How well do first-principles methods describe C10H24Cl4CuN4S2 (P-1)?

Volume
- calculated, r2SCAN+rVV10: 10.15 Å³/atom
- measured: 10.72 Å³/atom (293 K, diffraction)